Simulation summary

At the r²SCAN level, Ti in No. 191 (at 4 GPa) shows a volume of 16.5 Å³ per atom. In experiments on Ti (P63/mmc) at ambient pressure, the volume is 17.64 Å³/atom (diffraction).

According to r²SCAN, ordered NbZr0.5Ti0.5N2 in No. 99 has a calculated band-gap energy of 0.00 eV.

According to PBEsol, ordered Nb0.5Ta0.5 in No. 221 (at the lattice parameters of NbW) has a nearest-neighbor distance averaged over all atoms of 2.777 angstrom and an average nearest-neighbor distance at the 8-coordinate Ta site of 2.777 angstrom.

According to rSCAN, AsAlNP in No. 25 has a formation enthalpy of -0.17 eV atom⁻¹.

According to PBEsol, NaScS2 in No. 166 has a volume of 19.7 Å³ per atom.

At the r²SCAN level, 1T-PdTe2 ([11-20] axis strained uniaxially by -1.5%) shows a volume of 25.0 Å³ per atom. As measured, unstrained PdTe2 (P-3m1) has a volume of 23.90 Å³/atom (113 K, diffraction).

At the PET-OMAD-S (machine-learned potential) level, YCo2Si2 in No. 139 shows a bulk modulus B of 149 GPa.

According to LDA, NaTlO2 in No. 166 (at 3 GPa) has an electron band mass of 0.22 m0.

According to PBEsol, ScGaN2 in P-4m2 has a volume of 12.8 Å³ per atom.

At the MACE-MPA-0 (machine-learned potential) level, AlNbCO in No. 156 shows a stiffness matrix element C44 of 15.73 GPa, a Poisson's ratio (Voigt–Reuss–Hill average) of 0.414, a longitudinal acoustic velocity (polycrystalline average) of 6.349 km/s, a v_t (polycrystal) of 2.430 km/s and a θ_D^el of 352.6 K.

At the PBEsol level, Ir2RhPt in No. 99 shows a minimum optical phonon frequency ω_min at the Γ point (imaginary modes negative) of 95.46 cm-1, a phonon-limited basal-plane resistivity at 300 K of 6.441 uOhm cm, a ρ_c (phonon-limited, 300 K) of 8.637 uOhm cm, an EPC constant λ of 0.357 and an average distance an electron travels between collisions at 300 K of 7.795 nm.

At the PBE+D3 level, rock salt CaSe in No. 225 (biaxially strained by -1% in the (001) plane) shows a strain energy of 2.147 meV atom⁻¹ and an avg. in-plane stress (+ = tension) of -1.414 GPa.